Simulation summary

ScGaO3 (space group R32), R32 order with 12% unlike pairs / MACE-MPA-0 (machine-learned potential) / energy of formation -2.80 eV/atom
Al3 As1 P2 (space group P3m1) / PET-OMAD-S (machine-learned potential) / energy of formation -0.52 eV/atom
Al1 As2 Ga2 N1 (space group Imm2) / DFT-PBE / volume 18.7 Å³/atom
γ-gallium monoselenide, +3% (0001) biaxial strain / PBE+D3(BJ) (remark: without LO-TO splitting) / top optical phonon 296 cm-1; vs experiment: unstrained GaSe (γ, R3m): highest zone-centre phonon 307.4 cm⁻¹ (single crystal, 298 K, A1 mode, Raman scattering)
B1 Co4 Y1 (space group P6/mmm) / DFT (LDA) / net moment 0.50 μB/atom; vs experiment: saturation moment per atom 0.45 μB (4.2 K, magnetization isotherms up to 9 T)
Cl1 Cs1 O3 (space group Pnma), +1.2% (001) biaxial strain / DFT-r2SCAN / lattice constant a 14.21 Å / lattice constant b 6.086 Å / lattice constant c 5.131 Å / density 3.239 g/cm³ / mean distance to the nearest neighbour 1.820 Å / shortest distance from Cs to its first shell of neighbours 3.142 Å; vs experiment: unstrained Cl1 Cs1 O3 (R3m): density 3.57 g/cm³
Nb1 Ta5 (space group P2/m), uniaxial strain ε = +1.2% along [001] / DFT-PBEsol / longest distance from Ta to its first shell of neighbours 3.332 Å / mean transverse strain -0.415 %
Pd1 Pt1 Si1 (space group F-43m) / DFT-PBE / volume 15.8 Å³/atom
InB2As3 (space group P-6m2) / r2SCAN+D3(BJ) / density of states within about 0.4 eV of the Fermi level 0.275 states/eV per atom
MgZnO2 (space group R3m) / DFT-PBEsol (remark: without LO-TO splitting) / top optical phonon 542 cm-1
RhCoAl2 (space group P4/mmm) / SevenNet-0 (machine-learned potential) / bulk modulus 188 GPa
Ga1 Ni2 P1 Ti2 (space group R3m) / PET-OMat-S+D3(BJ) (machine-learned potential) / energy of formation -0.72 eV/atom
Ge1 O4 Si1 (space group Fmmm) / r2SCANh / calculated band gap 5.28 eV
2H-gallium monophosphide / DFT-PBE / shear modulus (Hill average) 48.36 GPa / Young's modulus (Hill average) 120.4 GPa / elastic constant C11 149.2 GPa / elastic constant C12 50.45 GPa / elastic constant C13 34.30 GPa; vs experiment: GaP (F-43m): shear modulus 56.5 GPa, Young's modulus 140 GPa
hexagonal close-packed nickel / rSCAN / net moment 0.67 μB/atom; vs experiment: Ni (Fm-3m): saturation moment per atom 0.606 μB (extrapolated to 0 K)
In1 N5 Y4 (space group R-3m) / DFT-PBEsol / volume 13.9 Å³/atom
Al1 Gd2 O6 Sc1 (space group P4/mmm) / MACE-MPA-0 (machine-learned potential) / volume 11.8 Å³/atom
W2Hf3C5 (space group I-4m2) / DFT-r2SCAN (remark: doubtful: the average over energy may be far from the value at the Fermi level itself, and can even change the other way) / density of states within about 0.2 eV of the Fermi level 0.314 states/eV per atom
Ga1 In5 Sb6 (space group P3m1) / r2SCAN+D3(BJ) (remark: doubtful: it includes the strain energy of another functional's geometry) / energy of formation -0.18 eV/atom
F5 Li2 Na3 (space group R-3m) / TPSS (remark: doubtful: it includes the strain energy of another functional's geometry) / energy of formation -2.77 eV/atom
Cu2 Ga2 S3 Se1 (space group C2) / vdW-DF-C09 / lowest optical phonon at the zone centre (negative if imaginary) 61.15 cm⁻¹
Hf3 N4 Zr1 (space group C2/m), uniaxial strain ∥ [001]: +2%, transverse dimensions constant / PET-OMat-S (machine-learned potential) / energy relative to the unstrained cell 5.669 meV/atom / uniaxial stress, positive in tension 7.548 GPa
Cd3 Mg5 Se8 (space group P222), constrained to the Mg<sub>5</sub>Cd<sub>3</sub>S<sub>8</sub> lattice / HSE06@PBE / calculated smallest direct gap 3.191 eV
Co4 Fe5 Pt1 (space group P4/mmm) / DFT-PBEsol / energy of formation -0.04 eV/atom
Al1 Ga1 In4 P6 (space group Cm), +3.38% [001]/[010] shear strain / HSE06@PBE / calculated band gap 1.71 eV
Al2NP (space group Amm2) / PBE+D3(BJ) / density of states within about 0.4 eV of the Fermi level 0.048 states/eV per atom
Sb3 Sc1 Se3 Te3 (space group Cm) / PBE+D3(BJ) / mean distance from the Sc site to its 6 nearest neighbours 2.834 Å
KNaLi2Se2 (space group P4mm), +2% biaxial strain in the (001) plane / SCAN / calculated band gap 2.74 eV
PbRuP2 (space group R3m) / DFT-PBE (remark: doubtful: it includes the strain energy of another functional's geometry) / energy of formation 0.09 eV/atom
KLaTi2O6 (space group Pmm2) / SevenNet-l3i5 (machine-learned potential) / volume 12.3 Å³/atom
Cd1 Ni1 O4 (space group Imma) / DFT (LDA) / density of states within about 0.4 eV of the Fermi level 0.263 states/eV per atom
WMoN2 (space group R3), +2.4% biaxial strain in the (11-20) plane, other dimensions held / DFT-PBEsol (remark: doubtful) / energy relative to the unstrained cell 32.61 meV/atom